Computed values

| crystal | space group | system | functional | remark | result | expt. |
|---|---|---|---|---|---|---|
| Cu2GeS3 | Imm2 | -0.75% uniaxial strain along [010] | vdW-DF-cx | - | DOS within ~0.2 eV of E<sub>F</sub> 0.088 states/eV per atom; strain energy per atom 0.282 meV per atom; uniaxial stress (+ tensile, − compressive) -0.636 GPa | - |
| AgNCO | Cmcm | - | r2SCAN+D3(BJ) | doubtful: it relaxed to a cell whose proportions differ from the given one's by over 8% | V/N 14.7 Å³ per atom | - |
| V4GeTe8 | F-43m | - | GGA-PBEsol | - | magnetization M 0.33 μB/atom | - |
| calcium bismuth oxide (Ca<sub>4</sub>Bi<sub>6</sub>O<sub>13</sub>) | Amm2 | 15 GPa | MACE-MPA-0+D3(BJ) (machine-learned potential) | - | V/N 14.0 Å³ per atom | - |
| BeCd<sub>3</sub>S<sub>3</sub>Te | R3m | - | WC | doubtful: it includes the strain energy of another functional's geometry | formation enthalpy -0.59 eV per atom | - |
| Al<sub>5</sub>P<sub>2</sub>As<sub>3</sub> | C2 | - | GFN1-xTB (tight binding) | - | bulk elastic modulus 68 GPa | - |
| lanthanum rhodium arsenide (LaRhAs) | I4<sub>1</sub>md | - | r²SCAN | - | unit-cell parameter a 4.207 Å; lattice constant c 14.94 Å; ρ<sub>calc</sub> 7.955 g/cm³; ⟨d<sub>NN</sub>⟩ 2.707 Å; shortest Rh–X distance (X in the first shell) 2.455 Å; largest Rh–ligand distance in the first coordination shell 2.470 Å | a = 4.187, c = 14.95 Å (diffraction) |
| calcium tungsten fluoride (CaWF<sub>6</sub>) | P312 | - | r2SCAN+SOC | - | formation enthalpy -3.09 eV per atom | - |
| MgSnP2 | I-42d | - | GGA-PBEsol | doubtful | mean electronic dielectric constant ε<sub>∞</sub> 9.451; long-wavelength refractive index n<sub>∞</sub> averaged over polarisation directions 3.074 | - |
| Pt4S2Se5Te | P3m1 | - | rVV10 | - | softest optical mode frequency at q = 0 (negative if unstable) 22.16 cm-1 | - |
| Nb-Co-Zn compound Nb<sub>3</sub>Co<sub>4</sub>Zn | R-3m | - | GGA-PBEsol | - | V/N 13.4 Å³ per atom | - |
| AgSc<sub>2</sub>P<sub>2</sub>O | C2/m | - | GGA-PBEsol | - | formation enthalpy -1.58 eV per atom | - |
| BaYAgS2Te | Cmcm | - | GGA-PBEsol | - | average electron effective mass 0.72 m_e | - |
| Ge<sub>2</sub>SiC | P3m1 | - | r²SCAN | - | unit-cell parameter a 3.560 Å; lattice constant c 6.015 Å; ρ<sub>calc</sub> 4.661 g/cm³; ⟨d<sub>NN</sub>⟩ 2.112 Å; average Ge nearest-neighbor distance 2.077 Å | - |
| titanium manganese oxide (TiMn<sub>2</sub>O<sub>6</sub>) | P-31m | - | HSE | not the ground state | V/N 9.4 Å³ per atom | - |
| barium bismuth tantalum oxide (Ba<sub>2</sub>BiTaO<sub>6</sub>) | R-3 | 5 GPa | DSH | - | calculated minimum direct band gap 4.224 eV | Ba2BiTaO6 (R-3): band gap = 3.2 eV (film, 40 nm, optical absorption) |
| yttrium silver selenide (YAgSe<sub>2</sub>) | P2/m | - | vdW-DF2 | - | calculated E<sub>gap</sub> 1.68 eV | - |
| Ni-Au-Zn compound NiAu<sub>2</sub>Zn | P4mm | - | HSE | - | calculated E<sub>gap</sub> 0.00 eV | - |
| chalcopyrite SnZnP<sub>2</sub> | - | -1% (001) biaxial strain | HSE | - | calculated minimum direct band gap 1.759 eV | unstrained SnZnP2 (chalcopyrite, I-42d): band gap = 1.64 eV (photoelectrochemical measurement) |
| AgHS | Aem2 | -0.75% (100) biaxial strain | r2SCAN+D3(BJ) | doubtful: it relaxed to a cell whose proportions differ from the given one's by over 8% | strain energy per atom 0.054 meV per atom; average in-plane stress (tensile positive) -0.063 GPa | - |
| Al<sub>2</sub>CdGeN<sub>4</sub> | I-42m | - | r²SCAN | - | ρ<sub>calc</sub> 5.238 g/cm³; ⟨d<sub>NN</sub>⟩ 1.923 Å; unit-cell parameter a 4.621 Å; lattice constant c 8.759 Å; Cd-site bond length averaged over the 4 nearest neighbours 2.209 Å | - |
| Hf3RuIn2 | P4/mmm | - | r²SCAN | - | ρ<sub>calc</sub> 11.92 g/cm³; ⟨d<sub>NN</sub>⟩ 2.944 Å; unit-cell parameter a 3.122 Å; lattice constant c 12.38 Å; In-site bond length averaged over the 8 nearest neighbours 3.121 Å | - |
| MgCd<sub>3</sub>S<sub>2</sub>Te<sub>2</sub> | R3m | - | PET-OMAD-S (machine-learned potential) | - | formation enthalpy -0.60 eV per atom | - |
| MgZr3 | I4/mmm | +1.5% biaxial strain in the (001) plane, other dimensions held | r2SCAN+D3(BJ) | doubtful | mean Fermi speed 2.384 10⁵ m/s | - |
| barium aluminum silicide (BaAl<sub>3</sub>Si) | I4mm | - | MS0 | - | V/N 22.4 Å³ per atom | - |
| TiNbCuAl5 | P4/mmm | - | RPA@r2SCAN | - | formation enthalpy -0.28 eV per atom | - |
| lanthanum scandium oxide (La<sub>3</sub>ScO) | Pm-3m | - | r²SCAN | - | V/N 26.9 Å³ per atom | - |
| Zr-Mo-Rh compound Zr<sub>2</sub>MoRh | Fm-3m | - | r²SCAN | - | electron-phonon coupling parameter 0.345; electron mean free path λ (300 K) 8.605 nm | - |
| Li2ZnIn2Se4S | Cm | - | r2SCAN+D3(BJ) | doubtful: it includes the strain energy of another functional's geometry | formation enthalpy -1.02 eV per atom | - |
| Ta-Zn-Ag compound TaZnAg | P4/nmm | using the TaAuAg cell parameters | HSE | - | DOS within ~0.2 eV of E<sub>F</sub> 0.452 states/eV per atom | - |
| Ge5Si3 | Cm | +1% biaxial strain in the (010) plane | Tersoff (force field) | without LO-TO splitting | highest phonon wavenumber at q = 0 (without LO–TO splitting) 433 cm-1 | - |
| purple plague (Al<sub>2</sub>Au) | Fm-3m | +2.4% (001) biaxial strain | EAM (force field) | without LO-TO splitting | highest phonon wavenumber at q = 0 (without LO–TO splitting) 227 cm-1 | - |